Calculated properties

crystal, space group, system, theory, remark, result, measured
Y4ScSb5, I4/m, -, PBEsol, -, calculated E_g 0.00 eV, -
Nb₂MoGe₂, "P4/mbm, tetragonal", -, r2SCAN+D3(BJ)-ATM, -, electronic density of states near the Fermi level (within about 0.2 eV) 0.577 states/eV per atom, -
ordered Ta₀.₅Nb₀.₅Ir₃, "P6̄m2, hexagonal", "under biaxial strain of +4.5% in the (0001) plane, other dimensions fixed", LDA, -, calculated E_g 0.00 eV, -
ZrSi₂, "Cmcm, orthorhombic", under 15 GPa, r2SCAN, -, lattice parameter a 3.593 Å; unit cell dimension b 14.18 Å; c-axis lattice parameter 3.581 Å; density 5.367 g/cm³; nearest-neighbor distance averaged over all atoms 2.509 Å; shortest Zr nearest-neighbour distance 2.634 Å, "ZrSi2 (Cmcm): a = 3.72, b = 14.76, c = 3.67 Å (diffraction, on the paper's own axes); ZrSi2 (orthorhombic, Cmcm) at ambient pressure: density 4.88 g/cm³ (theoretical density)"
Zr₂TiSe₃Te₃, "P3m1, trigonal", -, r2SCAN+rVV10, -, atomic volume 27.2 Å³ per atom, -
Zr₄N₂O₅, "I4cm, tetragonal", +2% (110) biaxial strain, DD-r2SCANH, -, calculated smallest direct gap 4.152 eV, -
Mg₄NiRhFe₂Sb₄, "I222, orthorhombic", -, HISS, -, net magnetization 0.54 μB per atom, -
TiSHI, "R3m, rhombohedral", -, TASK, -, photon energy at which the absorption coefficient reaches 10 μm⁻¹ 1.798 eV; reflectance at 589 nm 32.36 %; real refractive index (589 nm) 3.512; absorption index k at 589 nm 0.640; real refractive index (193 nm) 1.386; absorption index k at 193 nm 1.322, -
SrAg₂Si₂, "I4/mmm, tetragonal", -1% (001) biaxial strain, r2SCAN, -, lattice parameter a 4.346 Å; c-axis lattice parameter 10.56 Å; density 5.984 g/cm³; nearest-neighbor distance averaged over all atoms 2.638 Å; shortest Ag nearest-neighbour distance 2.629 Å; longest center-to-vertex distance in the Ag coordination polyhedron 2.629 Å, "unstrained SrAg2Si2 (I4/mmm): a = 4.383, c = 10.464 Å (X-ray powder diffraction); unstrained SrAg2Si2 (ThCr2Si2 type, I4/mmm): density 5.94 g/cm³ (X-ray density, X-ray diffraction)"
Hg₆Se₅Te, "P3̄m1, trigonal", -, vdW-DF-C09, -, calculated E_g 0.00 eV, -
TaW2S6, Cm, -, vdW-DF, doubtful: it includes the strain energy of another functional's geometry, E_f -1.01 eV/atom, -
CdI2-type SiS2, P-3m1, +4.5% shear strain between [0001] and [11-20], rev-vdW-DF2, -, calculated smallest direct gap 1.883 eV, -
Ta₅Cr₄Ni, "P4/mmm, tetragonal", -, HSE06, -, electronic density of states near the Fermi level (within about 0.2 eV) 0.572 states/eV per atom, -
α-MoTe₂, -, -0.75% (112̄0) biaxial strain, r2SCAN+rVV10, -, lattice parameter a 3.525 Å; c-axis lattice parameter 14.07 Å; density 7.662 g/cm³; nearest-neighbor distance averaged over all atoms 2.714 Å; shortest Mo nearest-neighbour distance 2.714 Å; longest center-to-vertex distance in the Mo coordination polyhedron 2.720 Å, "unstrained MoTe2 (P63/mmc): density 7.7 g/cm³; unstrained MoTe2 (hexagonal, P63/mmc): a = 3.52, c = 13.97 Å"
CoRhCl₆, "R3̄, rhombohedral", -, r2SCAN, -, electronic density of states near the Fermi level (within about 0.2 eV) 0.612 states/eV per atom; spin polarisation near the Fermi level -62.31 %; highest spin magnetic moment among all atomic sites 2.629 μB, -
Li₂SiF₆, "P321, trigonal", cell parameters taken from Li₂GeF₆, r2SCAN, -, lowest optical phonon frequency at Γ (imaginary shown as negative) 79.50 1/cm; direction-averaged optical dielectric constant 1.891; n_∞ (orientational average) 1.375; birefringence n_∥ − n_⊥ relative to the optic axis -0.008, -
Mo₇Cu, "I4/mmm, tetragonal", -, PET-OMat-S (machine-learned potential), -, lowest optical phonon frequency at Γ (imaginary shown as negative) 99.34 1/cm, -
MgZrRuRh, P-43m, -, PBEsol, -, compression modulus 157 GPa, -
C₄H₆N₄O₃Se₂, "P1̄, triclinic", under 3 GPa, HSE06+D3, -, calculated E_g 4.00 eV, -
Cs₂KMoBr₆, "Fm3̄m, cubic", -, r2SCAN, doubtful: two programs disagree under PBEsol, highest spin magnetic moment among all atomic sites 2.516 μB, -
NbIr2Co, Amm2, -, r2SCAN, -, compression modulus 308 GPa, -
PdSn₄, "Ccce, orthorhombic", -, LDA (VWN), -, calculated E_g 0.00 eV, -
ordered Mg₀.₂₅Zn₀.₇₅O, "Cm, monoclinic", -, LAK, doubtful: it includes the strain energy of another functional's geometry, E_f -2.09 eV/atom, -
Pd₇Cd, "Fm3̄m, cubic", "under biaxial strain of +2.4% in the (110) plane, other dimensions fixed", HSE06, -, electronic density of states near the Fermi level (within about 0.2 eV) 1.139 states/eV per atom; ΔE vs. the undeformed cell 17.56 meV/atom; mean in-plane normal stress in the tension-positive convention 7.046 GPa, -